First-principles data

Task: estimate the PBEsol result for ordered PbS0.2Se0.8 in #139.
Answer: mean atomic volume 27.9 Å³ per atom

Q: What does PBEsol give for Fe3Ge in #225 (+1.2% uniaxial strain along [111])?
A: The mean atomic volume is 11.2 Å³ per atom.
When unstrained Fe3Ge (P63/mmc) is measured, the volume is 12.21 Å³/atom (diffraction).